Computed values

Q: What does GGA-PBEsol give for monoclinic AuCrS2 (P2/c) (remark: not the ground state)?
A: The volume is 17.9 A^3/atom.
As measured, AuCrS2 (R3m) has a volume of 18.78 Å³/atom (diffraction).

Q: What does HSE give for rhombohedral InGa3BP5 (R3m)?
A: The volume is 19.6 A^3/atom.

Q: What does GGA-PBEsol give for cubic RbFeCl3 (Pm-3m)?
A: The volume is 22.9 A^3/atom.

Q: What does r²SCAN+D3(BJ) give for monoclinic C14H24Si2 (C2/m) (at 1 GPa)?
A: The volume is 8.8 A^3/atom.
In experiments on C14H24Si2 (C2/m) at ambient pressure, the volume is 10.27 Å³/atom (173 K, diffraction).

Q: What does r²SCAN give for hexagonal Zr4AuAsO2 (P-6m2)?
A: The volume is 16.3 A^3/atom.

Task: estimate the GGA-PBEsol result for orthorhombic TiRhPtCu (Pmmm) (at 4.5 GPa).
Answer: volume 13.3 A^3/atom

Q: What does r²SCAN+SOC give for beta-Zr (Im-3m)?
A: The volume is 23.0 A^3/atom.
Measurements on it find a volume of 23.72 Å³/atom (diffraction).

Q: What does r²SCAN+D3(BJ) give for orthorhombic Sr2SnO4 (Fddd)?
A: The volume is 17.5 A^3/atom.

Q: What does PET-MAD-S 1.6 (machine-learned potential) give for tetragonal PbCl2F (I4/mmm)?
A: The volume is 32.8 A^3/atom.

Task: estimate the LDA result for trigonal AlPSiS (P3m1).
Answer: volume 20.5 A^3/atom

Q: What does r²SCAN give for Zr4CdC2As (P-6m2) (remark: doubtful)?
A: The volume is 17.5 A^3/atom.

Task: estimate the SevenNet-l3i5 (machine-learned potential) result for SrMnAl3 (Pm-3m).
Answer: volume 20.9 A^3/atom

Q: What does GGA-PBEsol give for orthorhombic TiWMoCo (Imm2)?
A: The volume is 14.3 A^3/atom.

Q: What does r²SCAN give for orthorhombic Zr3VO (Cmcm) (spins alternating (001) planes)?
A: The volume is 17.2 A^3/atom.

Q: What does PET-OMAD-S (machine-learned potential) give for cubic LiHfRhGe (F-43m)?
A: The volume is 14.7 A^3/atom.

Q: What does GGA-PBEsol give for SrCa2Ni9 (R-3m)?
A: The volume is 14.2 A^3/atom.